Crystal; Space group; System; Method; Remark; Calculated band-gap energy [eV]; measured
rhombohedral nickel carbide; -; uniaxial [11-20] strain of -1%; HSEsol; -; 0.0; -
CGe2Si5; I-42m; -; PBEsol; doubtful: the gap is so narrow that the bands may be crossed or inverted; 0.1; -
Nb6As5P; P-62m; in the Mo6As5P lattice; PBEsol; -; 0.0; -
BaZnAsH; P3m1; -; HSE06; -; 1.8; -
YAg4Al; F-43m; -; HSE06; -; 0.0; -
MgAl2Se4; Fd-3m; -; SCAN; -; 2.2; -
Rb2SeBr4; I4/mmm; +1% isotropic strain within the (110) plane; evGW0@r2SCAN; -; 4.5; -
PtAl4Ga; P4/mmm; -; HSE12s; -; 0.0; -
SnSi4Ge2C; Cm; -4.5% biaxial strain in the (001) plane; LDA; -; 0.0; -
Sc2AlN3; Immm; at 4 GPa; SCAN0; -; 2.5; -
Hf4InAl; P-6m2; on the lattice of Sc4InAl; PBEsol; -; 0.0; -
HfFe4Au; F-43m; -; PBEsol; -; 0.0; -
GeB2Se4; I422; -; r2SCAN; -; 1.3; -
vacancy-ordered double perovskite cesium zirconium bromide; -; -; HSE06; -; 4.0; Cs2ZrBr6 (Fm-3m): optical gap 3.76 eV (nanostructure, UV-visible absorption onset)
HfPt4Se9Te; P3m1; -; r2SCAN+rVV10+SOC; -; 0.0; -
NaAuS3; C2/c; -; HSE06; -; 2.5; -
Al6WO12; R-3; -; HSE06; -; 4.6; -
HfNbInC; P-3m1; -; HISS; -; 0.0; -
ordered Ga0.25Al0.75N; C2/m; at 4 GPa; WC; -; 3.3; Ga0.25Al0.75N (alloy, wurtzite, P63mc): band gap 5.25 eV (film, 300 K, deep-UV photoluminescence)
Te2SeSO8; Cm; +1% biaxial strain in the (010) plane; HSE06; -; 4.2; -
BSi2As; I-42d; -0.75% isotropic strain within the (001) plane; r2SCAN+rVV10; -; 0.2; -
ErOF; R-3m; -; HSE06; -; 6.1; -
BaZnO2; R-3m; -; DD-r2SCANH; -; 5.1; -
chalcopyrite magnesium silicon arsenide; -; -; sX-LDA; -; 1.5; band gap 1.83 eV